DFT results

BEEF-vdW run on α-Ti (P63/mmc) finished: isotropic shear modulus = 47.9 GPa, tensile modulus (isotropic) = 126 GPa, isotropic Poisson ratio ν = 0.316, elastic stiffness constant C11 = 180 GPa, elastic stiffness constant C12 = 83.4 GPa, elastic stiffness constant C13 = 77.3 GPa; vs measured: shear modulus = 45.6 GPa (α), Young's modulus = 117 GPa (hcp), Poisson's ratio = 0.321 (isotropic), C11 = 162.4 GPa (single crystal), C12 = 92 GPa (hcp alpha, single crystal, ultrasonic), C13 = 69 GPa (α, hexagonal close-packed, single crystal, 298 K, adiabatic)
B3LYP run on beta-AgI (P6₃mc, #186), cell and ions relaxed in r2SCAN+rVV10 finished: theoretical band-gap energy = 2.78 eV; vs measured: band gap = 2.8 eV
G0W0@r²SCAN, plus r²SCAN's shift by spin-orbit coupling run on PbTlI₃ (Cmcm, #63), cell and ions relaxed in r2SCAN+rVV10 finished: theoretical direct band gap = 2.56 eV; vs measured: band gap = 2.3 eV
MS2 run on CdNa₂Ge₂Se₆ (Cc, #9) finished: formation energy = -0.65 eV/atom
revPBE+D3 run on La3Te4 (I-43d) finished: average volume per atom = 30.6 Å^3/atom; vs measured: volume = 31.88 Å³/atom (diffraction)
r²SCAN+rVV10 with independent particles and HSE06's gap run on CdSb (Pbca, #61), cell and ions relaxed in r2SCAN+rVV10 (remark: at long wavelengths) finished: refractive index = 4.33, birefringence magnitude = 0.216; vs measured: refractive index = 4.46 (single crystal, along b, polarised mid-infrared interference fringes)
r²SCAN run on rock-salt PbTe finished: theoretical direct band gap = 1.09 eV; vs measured: smallest direct gap = 0.32 eV (rocksalt, 300 K, direct)
HSE06+D3 run on Ba₃GeS₅ (Pnma, #62) finished: average volume per atom = 26.3 Å^3/atom; vs measured: volume = 27.49 Å³/atom (296 K, diffraction)
HSEsol run on CrB-type NbB finished: average volume per atom = 11.1 Å^3/atom; vs measured: volume = 11.39 Å³/atom (diffraction)
r²SCAN run on Pt2Si (I4/mmm) finished: a = 3.945 Å, c lattice constant = 5.952 Å; vs measured: a = 3.933, c = 5.91 Å
MACE-MPA-0 (a learned potential that was trained on PBE), at its own relaxed structure and not DFT's run on D022 Pd₃Ta finished: formation energy = -0.49 eV/atom; vs measured: formation enthalpy = -144.4 kJ/mol (direct synthesis calorimetry at 1473 K)
LDA run on Cd₆Yb (I23, #197) finished: average volume per atom = 20.8 Å^3/atom; vs measured: volume = 22.76 Å³/atom (diffraction)
MACE-MPA-0 (a learned potential that was trained on PBE), at its own relaxed structure and not DFT's run on rhombohedral B4C (R-3m) finished: formation energy = -0.03 eV/atom; vs measured: formation enthalpy = -71 kJ/mol (298 K)
revPBE+D3 run on diamond cubic Si (Fd-3m) (remark: D3 may have made this false) finished: maximum phonon frequency at Γ with the non-analytical term correction = 527 1/cm; vs measured: zone-centre LO phonon = 520 cm⁻¹ (diamond, degenerate with TO, Raman)
revPBE run on FeSi₂ (Cmce, #64) finished: theoretical direct band gap = 0.75 eV; vs measured: smallest direct gap = 0.87 eV (β, single crystal, 300 K, p-type, from fit to temperature dependence, optical absorption)
revPBE+D3 run on L10 AlTi finished: elastic stiffness constant C33 = 186 GPa, elastic stiffness constant C44 = 138 GPa, elastic stiffness constant C66 = 44.7 GPa
rev-vdW-DF2 run on rock-salt EuS (Fm3̄m, #225) finished: compression modulus = 58 GPa; vs measured: bulk modulus = 61 GPa (298 K)
BLYP run on Cs2KMnF6 (Fm-3m) finished: formation energy = -2.82 eV/atom
rev-vdW-DF2 run on CaB₆ (Pm3̄m, #221) finished: average volume per atom = 10.1 Å^3/atom; vs measured: volume = 10.17 Å³/atom (diffraction)
AM05 run on orthorhombic PbSrO₃ finished: average volume per atom = 14.8 Å^3/atom; vs measured: volume = 14.54 Å³/atom (diffraction)
B3LYP run on In₂HgTe₄ (I4̄2m, #121) finished: compression modulus = 21 GPa; vs measured: bulk modulus = 29.9 GPa (defect stannite, single crystal, 77 K, ultrasonic)
PET-OMat, harmonic, on a structure that the potential relaxed and DFT didn't run on orthorhombic FeYO₃ (remark: without LO-TO splitting) finished: ω_max(Γ) = 617 1/cm
HSE06+D3 run on FeOCl (Pmmn, #59) finished: theoretical direct band gap = 3.32 eV
vdW-DF-cx run on rock-salt AgF (Fm-3m) (remark: the same as its TO mode, since it is a metal in this method) finished: ωLO(q → 0) = 191 1/cm; vs measured: zone-centre LO phonon = 9.6 THz (NaCl structure)
SCAN run on D023 Al₃Hf finished: average volume per atom = 16.7 Å^3/atom
r²SCANh run on tetragonal ZnF₂ (remark: the highest of several in any direction) finished: ωLO(q → 0) = 513 1/cm
rev-vdW-DF2 run on Cd₄As₂I₃ (Pa3̄, #205) finished: theoretical band-gap energy = 1.23 eV
BEEF-vdW run on rutile SnO2 (P42/mnm) (remark: without LO-TO splitting) finished: ω_max(Γ) = 703 1/cm; vs measured: highest zone-centre phonon = 776 cm⁻¹ (rutile, B2g Raman)
rev-vdW-DF2 run on hübnerite (WMnO₄) (remark: in its own antiferromagnetic order) finished: net spin moment = 0.00 μ_B/atom
B3LYP run on KEuSiS4 (P21) finished: theoretical band-gap energy = 1.26 eV; vs measured: band gap = 1.72 eV
r²SCANh run on chalcopyrite AlAgSe₂ (I4̄2d, #122) finished: theoretical band-gap energy = 2.41 eV; vs measured: band gap = 2.7 eV (powder, diffuse reflectance)
QSGW with the vertex run on LBO (LiB₃O₅), using the r²SCAN-relaxed structure finished: theoretical direct band gap = 11.22 eV; vs measured: optical gap = 8.0 eV (single crystal, absorption edge at 155 nm)